GeIn2O6Zn (R-3, no. 148) by SevenNet-l3i5 (machine-learned potential) → polycrystalline shear modulus in the Voigt-Reuss-Hill approximation 58.38 GPa, Hill-averaged Young's modulus 152.3 GPa, elastic tensor component C11 259.3 GPa, elastic tensor component C12 129.6 GPa, elastic tensor component C13 59.42 GPa, elastic tensor component C33 189.5 GPa
Ag2Cl3K (Immm, no. 71) by GGA-PBEsol → Debye temperature ΘD from the average sound velocity 147.2 K
Bi, two-dimensional (2D) nanosheet by LDA (remark: doubtful: the k-points may have missed a band edge, or a crossing of bands) → electron affinity χ 3.80 eV
alpha-Si3N4 (P31c), +0.5% biaxial strain in the (0001) plane by PET-OMat-S (machine-learned potential) → energy relative to the unstrained structure 0.740 meV per atom, average in-plane stress (tensile positive) 2.239 GPa
Ag2CO3 (C2/m) by GGA-PBEsol → calculated minimum direct energy gap 0.430 eV
LiNbO2 (P3m1, no. 156) by GGA-PBE (remark: doubtful: it includes the strain energy of another functional's geometry) → ΔHf -2.17 eV atom⁻¹
ordered Ta0.25Nb0.75O2 (Cmmm, no. 65) by GGA-PBEsol (remark: doubtful: this method may have relaxed the cell to another structure than the given one) → density of states within about 0.4 eV of the Fermi energy 0.461 states/eV per atom
Fe2CoNi (P2/m), +2% uniaxial strain along [010], other dimensions held by EAM (force field) → energy relative to the unstrained structure 4.045 meV per atom, uniaxial normal stress (compression negative) 5.580 GPa
AlP5N6 (P-6m2) by PBE+D3(BJ) → density 2.887 g/cc, mean distance to the closest neighbouring atom 1.826 Å, lattice parameter a 2.906 Å, c lattice constant 20.91 Å, average P-site bond length (3 nearest neighbors) 1.877 Å
YAH (AlO3Y) by LDA → cell volume per atom 11.4 Å³ per atom [observed: volume = 12.34 Å³/atom (diffraction)]
ReS4W (P-6m2, no. 187) by GGA-PBEsol (remark: doubtful: it includes the strain energy of another functional's geometry) → ΔHf -0.67 eV atom⁻¹
Al2BN3, two-dimensional (2D) nanosheet, under an in-plane biaxial strain of +1% by PET-MAD-S 1.6 (machine-learned potential) → lowest zone-center optical phonon frequency (negative if imaginary) 179.3 cm^-1
Hf3N4O6Zr3 (Cm, no. 8), +1.5% shear deformation between [001] and [100] by r²SCAN → energy relative to the unstrained structure 0.868 meV per atom, τ 1.323 GPa
Bi2Ga3Sb (P3m1, no. 156) by PET-OMAD-S (machine-learned potential) → polycrystalline shear modulus in the Voigt-Reuss-Hill approximation 19.20 GPa, Hill-averaged Young's modulus 50.09 GPa, elastic tensor component C11 72.16 GPa, elastic tensor component C12 30.10 GPa, elastic tensor component C13 25.08 GPa, elastic tensor component C33 79.17 GPa
CoRuTa4 (P4/mmm, no. 123) by GGA-PBEsol → DOS at the Fermi level 1.020 states/eV per atom, near-EF spin polarization -14.90 %, maximum local spin moment 0.342 μB
PtSb (Fm-3m, no. 225) by LDA → density of states within about 0.2 eV of the Fermi energy 0.476 states/eV per atom, average Fermi velocity 11.35 10⁵ m/s
VTiC2 (P4/mmm) by GGA-PBE → bulk modulus K 277 GPa
TaHf2NbC4 (Pmmm) by r²SCAN → cell volume per atom 12.8 Å³ per atom
As2Rb2Sn (Ibam, no. 72) by GGA-PBEsol → conduction-band effective mass 0.16 mₑ
Mn2NNi2 (Cmmm, no. 65) by r²SCAN → net magnetic moment μ 1.61 Bohr magnetons per atom
Cu6Pt3TaTi2 (Pmm2, no. 25) by EAM (force field) (remark: doubtful: it relaxed to a cell whose proportions differ from the given one's by over 8%; without LO-TO splitting) → highest-frequency Γ mode without LO–TO splitting 287 cm^-1
NbO8Zr3 (Pmm2, no. 25) by GGA-PBEsol (remark: doubtful) → density of states within about 0.4 eV of the Fermi energy 0.297 states/eV per atom
cubic O3SrV, under biaxial strain of -1.5% in the (110) plane, other dimensions fixed by GGA-PBE → calculated energy band gap 0.00 eV
ordered Mo0.75W0.25S2 (Imm2, no. 44), biaxially strained by +2% in the (010) plane by optB88-vdW → energy relative to the unstrained structure 12.08 meV per atom, average in-plane stress (tensile positive) 5.072 GPa